Simulation summary

When Fe1 P2 Ta6 (#189) (+3.38% [1-100]/[11-20] shear strain) is calculated with PBEsol+DMFT, the largest long-lived d-shell local moment in the paramagnetic state is 0.192 Bohr magnetons, the largest instantaneous d-shell magnetic moment is 1.732 Bohr magnetons and the quasiparticle mass renormalization is 1.062. When orthorhombic silver indium disulfide is calculated with MS2, the computed bandgap is 0.8 eV. In experiments on it, the band gap is 1.98 eV (300 K, polarized electroreflectance). When Co3 Ni6 Pd1 Pt2 (#25) is calculated with DFT-PBEsol, the total magnetic moment per atom is 0.9 μ_B/atom. When Al1 Mg2 (#15) is calculated with revTPSS, the computed bandgap is 0.0 eV. When C1 Mn2 (#58) is calculated with PBEsol+DMFT, the largest long-lived d-shell local moment in the paramagnetic state is 0.994 Bohr magnetons, the largest instantaneous d-shell magnetic moment is 2.189 Bohr magnetons and the quasiparticle mass renormalization is 2.237. We ran DFT-PBEsol on Mg6 Mo1 (#225) and found that its E_form is 0.3 eV/atom. We ran DFT-PBEsol on Ir1 Mn1 Ru1 Ti1 (#131) and found that its bulk modulus B_0 is 241 GPa. When Ba1 Cu1 Mn1 S3 (#11) is calculated with DFT-HSE06, the maximum spin magnetic moment on a single atom is 3.984 Bohr magnetons. When Al5 Mo1 Rh2 (#8) is calculated with DFT-r2SCAN, the average nearest-neighbor distance at the 14-coordinate Mo site is 2.850 angstrom. We ran DFT (LDA) on Co1 Cs1 H6 Pb1 (#8) (remark: doubtful) and found that its hole effective mass (harmonic mean over directions) is 2.663 m₀. When Ag1 Al5 Mo1 Nb1 (#25) is calculated with DFT-r2SCAN, the E_form is -0.3 eV/atom. When Nb1 Sc6 Zr1 (#25) is calculated with DFT-r2SCAN, the DOS within ~0.2 eV of E_F is 1.333 states/eV per atom. When Cd2 S1 Te3 Zn2 (#160) is calculated with Stillinger-Weber (force field), the bulk modulus B_0 is 52 GPa. We ran QSGW on F1 Ge1 O3 Pb1 Tl1 (#187) and found that its computed bandgap is 4.8 eV. When Ni2AgS4 (P2/m) is calculated with PBEsol+DMFT, the largest long-lived d-shell local moment in the paramagnetic state is 0.096 Bohr magnetons, the largest instantaneous d-shell magnetic moment is 1.118 Bohr magnetons and the quasiparticle mass renormalization is 1.119. When Fe1 In1 Y1 (#12) (at a pressure of 4 GPa) is calculated with DFT-PBEsol, the computed bandgap is 0.0 eV. We ran DFT-HSE06 on cubic SrNbO3 (at a pressure of 15 GPa) and found that its computed bandgap is 0.0 eV. When Ge2 Mn3 Pb1 (#191) is calculated with DFT-PBEsol, the computed bandgap is 0.0 eV. We ran MACE-MPA-0 (machine-learned potential) on LiAgMoO4 (I-4) and found that its lowest zone-centre optic mode frequency (negative when imaginary) is 59.70 cm^-1. We ran AM05 on Pt4 Sc5 Sn1 (#123) and found that its DOS within ~0.2 eV of E_F is 0.656 states/eV per atom. We ran DFT-HSE06 on CdHgTe2 (P4/mmm) and found that its volume is 28 A^3/atom. We ran optB88-vdW on Co1 Ni6 Pd1 (#187) and found that its DOS within ~0.2 eV of E_F is 1.706 states/eV per atom, its spin polarisation near the Fermi level is -81.12 % and its maximum spin magnetic moment on a single atom is 1.758 Bohr magnetons. We ran DFT-PBEsol on Fe2Ni9Si (P4/mmm) and found that its total magnetic moment per atom is 0.8 μ_B/atom. We ran DFT-HSE06 on a sheet of NpI3 and found that its E_vac − E_CBM is 3.6 eV. When Ca6 O1 Y2 (#225) is calculated with DFT-HSE06, the computed bandgap is 0.0 eV. We ran rev-vdW-DF2 on Pt2 S1 Se5 Sn1 (#8) and found that its DOS within ~0.2 eV of E_F is 0.084 states/eV per atom. We ran DFT-PBEsol on GdCuSTe (R-3m) (+1% uniaxial strain along [0001]) and found that its total magnetic moment per atom is 1.8 μ_B/atom. We ran PET-OMAD-S+D3(BJ) (machine-learned potential) on tungsten sulfide tetrabromide (#2) (at a pressure of 0.5 GPa) and found that its volume is 25 A^3/atom. In the lab, WSBr4 (P21/c) at ambient pressure shows a volume of 29.21 Å³/atom (diffraction). When Co4Pt4Ni (I4/mmm) is calculated with SevenNet-0 (machine-learned potential), the volume is 13 A^3/atom. When ordered Al0.5Ga0.5Te (#8) ((001)-plane biaxial strain: -1.5%) is calculated with r²SCAN+D3(BJ) (remark: doubtful), the electron effective mass is 0.28 m₀. We ran DFT-PBEsol on Ga1 Ni2 Ti1 (#123) (+1.6% (001) biaxial strain, out-of-plane dimension fixed) and found that its DOS within ~0.2 eV of E_F is 0.816 states/eV per atom, its average Fermi velocity is 2.489 10⁵ m/s, its elastic strain energy is 6.196 meV atom⁻¹ and its average in-plane stress (σ_xx + σ_yy)/2 (tensile > 0) is 5.615 GPa. When Pd1 S6 V2 (#12) is calculated with DFT (LDA) (remark: doubtful: it includes the strain energy of another functional's geometry), the E_form is -0.9 eV/atom.